| formula | space group | functional | average volume per atom [Å^3/atom] | lab value |
|---|---|---|---|---|
| wurtzite boron phosphide | P6₃mc | rev-vdW-DF2 | 12 | BP (F-43m): volume 11.77 Å³/atom (diffraction) |
| Ga₄N₃P | P3m1 | PET-OMat-S (machine-learned potential) | 14 | - |